Computed values

We ran DFT (PBE) on ordered SiTe$_{0.5}$S$_{1.5}$ (C2) and found that its bulk modulus B is 22 GPa.

We ran DFT (PBE) on CeFeCoP$_2$ (I$\bar{4}$m2) and found that its formation energy per atom is -1.01 eV/atom.

We ran r²SCAN+D3(BJ) on Ga$_3$P$_2$As(110) (Cmc2$_1$) (11.4 Å film) and found that its valence band maximum below the vacuum level is 5.46 eV.

When neutral antisite In on the Cu sublattice in AgCuIn$_4$ (I422) (24-atom cell) is calculated with r²SCAN+D3(BJ) (remark: doubtful), the DOS within ~0.4 eV of E$_F$ is 0.349 states/eV per atom.

We ran DFT (PBEsol) on a neutral F vacancy (site 4 of 5) in Sr3CaHF7 (Amm2) (24-atom cell, from the pure elements) and found that its formation energy is 6.45 eV.

When a neutral Al monovacancy in LaYAl$_2$O$_6$ (R32) (40-atom cell) is calculated with DFT (PBE), the average outward relaxation of the first-neighbor shell around the defect is 0.145 Å and the displacement d$_{max}$ of the most displaced host atom is 0.621 Å.

Experimentally, In2O3 (Ia-3) has an electron affinity of 4.5 eV. We ran AM05 on the (0001) surface of corundum-type In2O3 (R-3c) (7.3 Å film) and found that its electron affinity (EA) is 4.99 eV.

We ran DFT (PBEsol) on the (010) surface of orthorhombic PdS2 (Pbca) (8.4 Å film) and found that its electron affinity (EA) is 4.88 eV.

When orthorhombic MgGeN$_2$(100) (Pna2$_1$) (11.0 Å film) is calculated with HSE03, the electron affinity (EA) is 3.15 eV.

We ran DFT-LDA on TiGeSi(010) (C2/c) (16.7 Å film) and found that its vacuum work function is 4.79 eV.

When Nb$_2$Rh$_5$Cu$_2$Al$_5$ (P4mm) is calculated with optB88-vdW, the DOS within ~0.4 eV of E$_F$ is 0.449 states/eV per atom.

When an isolated sheet of orthorhombic V$_2$O$_5$ (Pmmn) (1 layer) is calculated with PBE+D3(BJ), the hole effective mass (harmonic mean over directions) is 3.882 m0.

We ran PW91 on the (100) surface of KAuCl4 (I4/mcm) (7.1 Å film) and found that its valence band maximum below the vacuum level is 6.83 eV.

We ran DFT (PBEsol) on HfTa$_2$WO$_8$ (P$\bar{1}$) and found that its mass per unit volume is 10.04 g/cm3, its mean nearest-neighbour distance is 2.018 Å, its lattice parameter a is 4.885 Å, its unit cell dimension b is 5.710 Å, its lattice parameter c is 5.730 Å and its average bond length from W to its 6 closest atoms is 2.036 Å.

When an isolated sheet of WMoS$_2$Te$_2$ (under +2.4% of biaxial strain in its plane) is calculated with HSE03, the electron affinity (EA) is 3.95 eV.

Experiment gives Si (Fd-3m) a longitudinal speed of sound of 9.04 km/s, a transverse speed of sound of 5.34 km/s and a Debye temperature of 658 K (diamond). When diamond cubic Si (Fd-3m) is calculated with GFN1-xTB (tight binding), the polycrystalline P-wave velocity is 8.315 km/s, the aggregate shear-wave velocity V$_S$ is 4.707 km/s and the θ$_D$^el is 556.3 K.

When TiSnAs$_2$Te$_2$(100) (Imm2) (7.3 Å film) is calculated with DFT (PBE), the DOS within ~0.2 eV of E$_F$ is 0.365 states/eV per atom.

When Na$_6$S$_5$O (P31m) is calculated with DFT (PBEsol) (remark: doubtful), the static dielectric constant ε$_0$ is 8.7.

When SiO2 (P41212) is measured, the volume is 14.27 Å³/atom (296 K, diffraction). We ran non-SCC DFTB (tight binding) on α-cristobalite SiO$_2$ and found that its average volume per atom is 13.5 Å3/atom.

We ran r2SCAN meta-GGA on rhombohedral Ni$_3$S$_2$ and found that its DOS within ~0.2 eV of E$_F$ is 0.388 states/eV per atom.

We ran DFT (PBE) on Si$_3$GeN$_4$O$_2$ (P1) and found that its mixing enthalpy with respect to Cmc21 Si$_2$N$_2$O and Cmc21 Ge$_2$N$_2$O is 2.715 meV per atom.

We ran WC on the neutral In self-interstitial in Cu$_2$InGaO$_4$ (P$\bar{3}$m1) (32-atom cell, from the pure elements) (remark: doubtful: it includes the strain energy of another functional's geometry) and found that its formation energy is 3.03 eV.

We ran DFT (PBEsol) on YSc4N5 (I4/mmm) and found that its average volume per atom is 11.9 Å3/atom.

When Bi3TeSe2 (P3m1) is calculated with MACE-MPA-0+D3(BJ) (machine-learned potential), the bulk modulus B is 38 GPa.

When TiNbCN (C2/m) is calculated with r2SCAN meta-GGA, the lattice parameter a is 10.29 Å, the unit cell dimension b is 3.084 Å, the lattice parameter c is 5.344 Å, the mass per unit volume is 6.630 g/cm3, the mean nearest-neighbour distance is 2.162 Å and the cell angle beta (conventional cell) is 100.0 °.

We ran DFT (PBE) on TaNbAsP (P3m1) and found that its single-crystal elastic constant C33 is 373.2 GPa, its single-crystal elastic constant C44 is 180.6 GPa, its ν$_H$ is 0.241, its polycrystalline P-wave velocity is 5.921 km/s, its aggregate shear-wave velocity V$_S$ is 3.460 km/s and its θ$_D$^el is 446.1 K.

When MgCdZn$_2$O$_4$(11$\bar{2}$0) (P3m1) (6.6 Å film) is calculated with MACE-MPA-0 (machine-learned potential), the surface energy γ is 0.85 J/m^2.

We ran r2SCAN meta-GGA on an isolated sheet of GeSe$_2$ (P$\bar{3}$m1) (3 layers) (remark: doubtful) and found that its vacuum work function is 5.79 eV.

When ordered Hf$_{0.5}$Ti$_{0.5}$O$_2$(001) (P2/c) (5.1 Å film) is calculated with DFT (PBE), the surface energy γ is 1.04 J/m^2.

When KScSTe(11$\bar{2}$0) (R3m) (8.1 Å film) is calculated with DFT (PBEsol), the electron affinity (EA) is 2.90 eV.

We ran DFT (PBE) on ZrTiCoSi$_2$(100) (I$\bar{4}$m2) (5.7 Å film) and found that its surface energy γ is 1.80 J/m^2.

When Bi substituting for Sn in SnSiO4 (Cmmm) (1 in 4) is calculated with PBE+D3 (remark: doubtful), the net spin magnetisation per cell is 0.252 Bohr magnetons and the largest local spin magnetic moment μ$_{spin}$ is 0.047 Bohr magnetons.